formula  space group  functional  remark  bulk modulus K [GPa]  measured
Cr3GaN  Cmcm  DFT (PBEsol)  doubtful  160  -
Ca1 Cu2 O6 Zn3  P31m  MACE-MPA-0 (machine-learned potential)  -  111  -
Ag2Tl  Cmcm  DFT (PBEsol)  -  69  -
Co1 Pt1 Si2 Ti2  R3m  DFT (r2SCAN)  -  162  -
Al1 Au7  Fm-3m  DFT (PBEsol)  -  168  -
Ba1 Cl2 Hg1 O2 Pb1  Cm  DFT (PBEsol)  -  38  -
mercury(II) fluoride  Pnma  PET-MAD-S 1.6+D3(BJ) (machine-learned potential)  -  80  HgF2 (Fm-3m): bulk modulus = 94.4 GPa (powder, high-pressure X-ray diffraction)
Cs1 H1 P1  P1  DFT (r2SCAN)  -  10  -
Cu8 Ir1 Ni2 Ru1  I4/mmm  MACE-MPA-0 (machine-learned potential)  -  160  -
Pt7Si  Fm-3m  DFT (PBEsol)  -  270  -
dizirconium silicide  P4/nmm  DFT (PBEsol)  -  129  -
Ti3Rh  Cmcm  DFT (PBEsol)  -  157  -
Ag1 Eu1 F1 Te1  P4/nmm  DFT (r2SCAN)  -  53  -
hexagonal tungsten carbide  -  DFT (PBEsol)  -  410  bulk modulus = 384 GPa (multi-anvil XRD equation of state)
Au1 Pd7  Fm-3m  PET-MAD-S 1.6 (machine-learned potential)  -  161  -
Co1 Fe4 Ti1  F-43m  PET-OMat-S (machine-learned potential)  -  161  -